formula  space group  system  theory  remark  result  experimental value
caesium dihydrogen arsenate  P2_1/m, #11  under uniaxial strain of +0.5% in the [100] direction  MACE-MPA-0 (machine-learned potential)  -  strain energy 0.077 meV per atom; applied uniaxial stress (σ > 0 for tension) 0.296 GPa  -
RuCo5  Amm2  -3% biaxial strain in the (100) plane  PBE  -  magnetic moment 1.11 μB per atom  -
Ga5AlN6  R3, #146  -  r2SCAN  -  enthalpy of formation -0.85 eV atom⁻¹  -
Hf3Sn2Se6Te4  P3m1, #156  -  PBE+D3(BJ)  -  enthalpy of formation -0.79 eV atom⁻¹  -
SnSi2Ge3  I-4m2, #119  under biaxial strain of -3% in the (001) plane  PBE0  doubtful: the step to a band edge, which was taken from another method's bands, may not hold here  calculated lowest direct band-gap energy E_dir 1.548 eV  -
LaYAl2O6  I-42m, #121  -  PBEsol  -  unit-cell parameter a 5.257 angstrom; cell parameter along the c axis 7.538 angstrom; density ρ 6.022 g/cm^3; mean nearest-neighbour distance 1.993 angstrom; shortest Y–neighbor distance in the first coordination shell 2.328 angstrom; first-shell Y bond distance (max.) 2.629 angstrom  -
CoNi3Si4  Pmc2_1, #26  under biaxial strain of +1.6% in the (001) plane  PBEsol  -  atomic volume 12.0 Å3/atom  -
hexagonal lanthanum trichloride  -  -  PET-MAD-S 1.6 (machine-learned potential)  -  atomic volume 26.9 Å3/atom  -
Cs2AgYBr6  P4/mmm, #123  -  PBEsol  -  calculated band gap 0.20 eV  -
Ag3CuIn8  C222  -4.5% biaxial strain in the (001) plane  r2SCAN+D3(BJ)  doubtful  near-Fermi-level density of states (DOS, window half-width ≈ 0.4 eV) 0.323 states/eV per atom  -
metallic silver  Im-3m, #229  -  PW91  -  atomic volume 17.9 Å3/atom  Ag (Fm-3m): volume 17.05 Å³/atom (293 K, diffraction)
CdPtInPb  F-43m  -  PET-OMat-S (machine-learned potential)  without LO-TO splitting  highest-frequency Γ mode without LO–TO splitting 98 cm⁻¹  -
ordered Si0.5Ge1.5N2O  P1, #1  under uniaxial strain of -1.6% in the [010] direction  PBE  -  unit-cell parameter a 5.107 angstrom; cell parameter along the b axis 5.387 angstrom; cell parameter along the c axis 5.500 angstrom; density ρ 4.086 g/cm^3; mean nearest-neighbour distance 1.743 angstrom; shortest Si–neighbor distance in the first coordination shell 1.638 angstrom  -
nevskite (bismuth monoselenide)  -  under biaxial strain of +1.5% in the (0001) plane  PET-OMAD-S+D3(BJ) (machine-learned potential)  -  strain energy 1.446 meV per atom; average in-plane stress (tensile positive) 0.572 GPa  -
TiReS4  P-6m2, #187  -  rev-vdW-DF2  -  atomic volume 18.2 Å3/atom  -
ordered CdS0.5Se0.5  P-4m2, #115  +2% [100] uniaxial strain, lateral dimensions fixed  Stillinger-Weber (force field)  -  strain energy 3.412 meV per atom; applied uniaxial stress (σ > 0 for tension) 2.061 GPa  -